Calculated properties

Formula  Space group  System  Functional  Remark  Result  measured
In3SbSe2  I4/mmm, tetragonal  -  r²SCAN+rVV10  -  elastic shear modulus 29 GPa; modulus of elasticity in tension 75 GPa  -
Bi2Ge2Se5  P-3m1, trigonal  -  r²SCAN  -  magnetization M 0.00 μB per atom  -
In26AsN27  F-43m  -  r²SCANh  -  cell volume per atom 15.4 A^3/atom  -
Cs2BaNb2O7  Fmm2  -  r²SCAN, without spin-orbit coupling, at 300 K  -  conduction-band density of states effective mass 1.91 m₀; DOS effective mass m_d* for holes 5.74 m₀  -
Ag32Zr8TeSe31  Cm  -  HSEsol  -  ΔE_f -0.59 eV per atom  -
BaMgTe2  Pnma, orthorhombic  -  r²SCAN  -  magnetization M 0.00 μB per atom  -
BaIrIn4  Pmma, orthorhombic  (001)-oriented surface  r²SCAN  on (001), C next to Ba, H to Ba and In  CH4 dissociation barrier relative to the adsorbed molecule at the r2SCAN level 1.34 eV; kinetic barrier to dissociative adsorption of CH4 gas with the r2SCAN meta-GGA 1.207 eV; TS energy for CH4 bond scission calculated with the r2SCAN meta-GGA 1.21 eV  -
PbB2Se4  I422, tetragonal  -  r²SCAN  -  conduction-band density of states effective mass 1.41 m₀; DOS effective mass m_d* for holes 1.60 m₀; minimum energy separation to the next conduction band for states near the CBM 0.31 eV; effective electron mass m_n* in the direction of lowest mass 0.34 m₀; electron effective mass in the heaviest direction 1.21 m₀; absolute CBM offset between spin channels 0.00 eV  -
WPd4  R-3m, rhombohedral  -  r²SCAN+rVV10  -  cell volume per atom 14.9 A^3/atom  -
Ca5TiSn4(BO3)10  P-1, triclinic  -  r²SCAN  -  calculated energy band gap 3.63 eV  -
Bi3SbTe6  P21/m, monoclinic  (10-3)-oriented surface  r²SCAN  -  surface formation energy 0.12 J/m²  -
CdAl4As4S  Cm, monoclinic  -  r²SCAN  -  crystal density 3.96 g/cm^3; energy relative to competing phases -8 meV per atom; atomization energy per atom 3.66 eV per atom  -
ikunolite (Bi4S3)  -  -  r²SCAN+D4  -  cell volume per atom 28.9 A^3/atom  volume = 27.83 Å³/atom (diffraction)
alpha-bismuth tantalate  -  -  r²SCAN0  -  cell volume per atom 13.6 A^3/atom  volume = 13.72 Å³/atom (diffraction)
gallium antimonate  Cmmm, orthorhombic  (010)-oriented surface  HSE06, as a correction to r²SCAN+rVV10  -  HSE06 depth of the valence band maximum below the vacuum level 9.06 eV; EA (HSE06, most stable surface) 6.01 eV  -
SbAs3Te6  P21/m  -  r²SCAN+rVV10  -  crystal density 5.90 g/cm^3; energy relative to competing phases 31 meV per atom; atomization energy per atom 2.71 eV per atom  -